Simulation summary

trigonal MnNbP2 (P-3m1) | DFT-PBE | density of states within about 0.2 eV of the Fermi energy 0.577 states/eV per atom | average v_F 3.083 10⁵ m/s | spin polarization ratio near the Fermi energy -12.58 % | maximum atom-resolved spin moment 2.058 μ_B
PbSe (Cmcm) | rev-vdW-DF2 | atomic volume 28.7 A^3/atom; vs measured: PbSe (Fm-3m): volume = 28.45 Å³/atom (120 K, diffraction)
tetragonal Hf2Ta5C7 (I4/mmm), +3% uniaxial strain along [110] | DFT-PBE | mean transverse strain ε_trans -0.424 %
monoclinic Cr2TiS4 (C2/m), +2% uniaxial strain along [001], other dimensions held | DFT-HSE06 | maximum atom-resolved spin moment 2.811 μ_B
InAlO3 (Imma) | SevenNet-0 (machine-learned potential) | Hill-averaged shear modulus G_H 87.50 GPa | Young's modulus (Voigt–Reuss–Hill average) 225.4 GPa
rhombohedral Ni3In2PBr (R3m), -1% biaxial strain in the (0001) plane | DFT-PBEsol | lattice parameter a 5.307 angstrom | c-axis lattice parameter 13.89 angstrom | density ρ 7.597 g/cm³ | mean NN distance 2.326 angstrom | minimum first-shell coordination distance d_min of Br 2.357 angstrom | longest Br bond length in the first coordination shell 2.357 angstrom
Sr2ZrSnO6 (Pmm2), on the lattice of Ca2ZrSnO6 | DFT-PBEsol | theoretical E_g (direct) 3.193 eV
rhombohedral SnSi4C5 (R3m), +3% uniaxial strain along [11-20], other dimensions held | DFT-r2SCAN | theoretical bandgap energy 1.20 eV
tetragonal PbHfO3 (I4/m) | DFT-PBE | atomic volume 17.6 A^3/atom; vs measured: PbHfO3 (Pbam): volume = 14.12 Å³/atom (diffraction)
monoclinic Pb3Zr2TiO9 (Pm) | SevenNet-0+D3(BJ) (machine-learned potential) | lowest optical phonon frequency at Γ (imaginary shown as negative) -72.66 1/cm
orthorhombic Ni2GeSi (Pmn21) | SevenNet-0 (machine-learned potential) | Hill-averaged shear modulus G_H 31.23 GPa | Young's modulus (Voigt–Reuss–Hill average) 87.54 GPa | ν_VRH 0.402 | polycrystalline longitudinal sound velocity 5.206 km s⁻¹ | transverse elastic wave velocity in the polycrystal 2.110 km s⁻¹ | elastic-constant Debye temperature T_D 303.2 K
trigonal GaAl2P3 (P3m1) | DFT-PBEsol | Hill-averaged shear modulus G_H 48.00 GPa | Young's modulus (Voigt–Reuss–Hill average) 121.5 GPa | elastic modulus C11 159.4 GPa | elastic modulus C12 54.49 GPa | elastic modulus C13 44.85 GPa
rhombohedral Cs2O (R-3m), +3% uniaxial strain along [1-100], other dimensions held | DFT-PBE | E_strained − E_unstrained 1.610 meV/atom | uniaxial stress (+ tensile, − compressive) 0.498 GPa
trigonal SrAlSiH (P3m1) | rVV10 | elastic modulus C33 64.86 GPa | elastic modulus C44 38.47 GPa | ν_VRH 0.194 | polycrystalline longitudinal sound velocity 5.845 km s⁻¹ | transverse elastic wave velocity in the polycrystal 3.603 km s⁻¹ | elastic-constant Debye temperature T_D 441.0 K
rhombohedral GaBP2 (R3m) | PET-MAD-S 1.6 (machine-learned potential) | atomic volume 15.7 A^3/atom
monoclinic Zn3P2O8 (C2/c), +1.2% uniaxial strain along [001] | MACE-MPA-0 (machine-learned potential) | E_strained − E_unstrained 0.211 meV/atom | uniaxial stress (+ tensile, − compressive) 0.420 GPa
TiO2-II, +1% biaxial strain in the (100) plane | GFN1-xTB (tight binding) | atomic volume 9.3 A^3/atom; vs measured: unstrained TiO2 (P42/mnm): volume = 10.41 Å³/atom (diffraction)
Zn2NCl (R3m), +1% biaxial strain in the (0001) plane | PBE+D3 | atomic volume 17.1 A^3/atom
rhombohedral ScBiSe2Te (R3m) | B3LYP | theoretical E_g (direct) 1.448 eV
hexagonal TiAl (P-6m2), +1% biaxial strain in the (0001) plane | DFT (LDA) | atomic volume 15.9 A^3/atom
monoclinic Si2CGe (Cm), -1.2% uniaxial strain along [100] | DFT-PBEsol | theoretical bandgap energy 0.00 eV
cubic Pd2CoNi (Fm-3m), at 6 GPa | EAM (force field) | atomic volume 12.7 A^3/atom
A15 Nb3Sb, -3.6% biaxial strain in the (001) plane | CHGNet 0.3.0 (machine-learned potential) | E_strained − E_unstrained 39.48 meV/atom | mean in-plane stress (negative in compression) -10.66 GPa
trigonal AlYO3 (P3m1), +2% biaxial strain in the (0001) plane, other dimensions held | HSE06@PBE | theoretical E_g (direct) 4.421 eV
2H-SnS2 (P-3m1), +4.5% shear strain between [11-20] and [1-100] | PBE+D3(BJ) | lowest optical phonon frequency at Γ (imaginary shown as negative) 187.2 1/cm
hexagonal Mg2Pd (P6222) | PET-OMat-S (machine-learned potential) | Hill-averaged shear modulus G_H 24.88 GPa | Young's modulus (Voigt–Reuss–Hill average) 66.23 GPa | elastic modulus C11 110.1 GPa | elastic modulus C12 47.24 GPa | elastic modulus C13 39.45 GPa | elastic modulus C33 114.7 GPa
trigonal CdZnSSe (P3m1), -2.25% biaxial strain in the (0001) plane | GW (G0W0@PBE) | theoretical E_g (direct) 1.548 eV; vs measured: Cd0.5Zn0.5S0.5Se0.5 (wurtzite, P63mc): band gap = 2.45 eV (film, 300 K, optical transmission)
orthorhombic GaB3N2Sb2 (Pmm2) | rVV10 | ΔE_f 0.50 eV/atom
trigonal AgBiNF (P3m1) | rev-vdW-DF2 | directionally averaged hole effective mass (harmonic mean) 1.110 m_e
cubic TiMo3 (Pm-3n) | MACE-MPA-0 (machine-learned potential) | atomic volume 15.9 A^3/atom
monoclinic Ge3Si3N8 (Cc), +0.75% biaxial strain in the (001) plane | MACE-MPA-0 (machine-learned potential) | atomic volume 11.8 A^3/atom
cubic HfO2 (Fm-3m) | DFT-r2SCAN | atomic volume 10.6 A^3/atom; vs measured: volume = 11.15 Å³/atom (diffraction)